DFT results

We ran DFT (r2SCAN) on cristobalite-type boron phosphate (+1.5% biaxial strain in the (110) plane, other dimensions held) (remark: doubtful) and found that its shortest distance from P to its first shell of neighbours is 1.529 Å and its longest distance from P to its first shell of neighbours is 1.529 Å.

We ran DFT (PBEsol) on Heusler HfNi$_{2}$Al (#225) and found that its density is 9.851 g/cm³, its mean distance to the nearest neighbour is 2.605 Å, its lattice constant a is 6.016 Å and its mean distance from the Al site to its 8 nearest neighbours is 2.605 Å. Experimentally, HfNi2Al (Fm-3m) has a = 6.08 Å.

We ran DFT (PBEsol) on BePd (Pm-3m) (on the lattice of BeNi) and found that its density of states within about 0.2 eV of the Fermi level is 0.269 states/eV per atom and its mean Fermi velocity is 7.080 10⁵ m/s.

We ran DFT (PBEsol) on WMoCSi (#156) and found that its resistivity times mean free path, ρλ (mean over directions) is 15.43 10⁻¹⁶ Ω m², its resistivity times mean free path, ρλ (in the basal plane) is 19.02 10⁻¹⁶ Ω m², its resistivity times mean free path, ρλ (along c) is 11.20 10⁻¹⁶ Ω m², its Poisson's ratio (Hill average) is 0.247, its longitudinal speed of sound in a polycrystal is 6.961 km/s and its transverse speed of sound in a polycrystal is 4.037 km/s.

When zinc-blende boron phosphide (#216) (+1% uniaxial strain along [111]) is calculated with PBEsol on HSE06 bands+SOC, the electron mobility at 300 K (mean over directions) is 1272 cm²/(V s), the electron mobility at 300 K (along the stress) is 1393 cm²/(V s), the electron mobility at 300 K (across the stress, on average) is 1212 cm²/(V s), the hole mobility at 300 K (mean over directions) is 1449 cm²/(V s), the hole mobility at 300 K (along the stress) is 703.1 cm²/(V s) and the hole mobility at 300 K (across the stress, on average) is 1821 cm²/(V s). In experiments on unstrained BP (adamantine, F-43m), the hole mobility is 500 cm²/(V s) (300 K, Hall mobility). In experiments on unstrained BP (zincblende, F-43m), the electron mobility is 120 cm²/(V s).

When vanadium nitride (VN) (#189) is calculated with DFT (PBEsol), the density of states within about 0.2 eV of the Fermi level is 0.278 states/eV per atom, the Drude plasma energy (mean over directions) is 3.124 eV, the Drude plasma energy (in the basal plane) is 3.254 eV, the Drude plasma energy (along c) is 2.845 eV, the resistivity times mean free path, ρλ (mean over directions) is 18.78 10⁻¹⁶ Ω m² and the resistivity times mean free path, ρλ (in the basal plane) is 17.08 10⁻¹⁶ Ω m². As measured, VN (Fm-3m) has a plasma energy of 6.4 eV (film, 300 nm, spectroscopic ellipsometry) and a plasma energy of 8.04 eV (film, 295 K, Drude-Lorentz fit to published optical spectra).

We ran GFN1-xTB (tight binding) on SnSi$_{5}$ (#119) and found that its bulk modulus is 81 GPa.

When GeSi$_{3}$ (#115) (-0.8% biaxial strain in the (001) plane) is calculated with DFT (PBEsol), the shear modulus (Hill average) is 59.76 GPa, the Young's modulus (Hill average) is 147.3 GPa, the elastic constant C11 is 181.6 GPa, the elastic constant C12 is 33.27 GPa and the elastic constant C13 is 60.17 GPa.